When beta-MoMgO4 (space group C2/m) is calculated with DFT-r2SCAN, the volume is 13.4 Å³/atom. Experimentally, it has a volume of 13.23 Å³/atom (293 K, diffraction).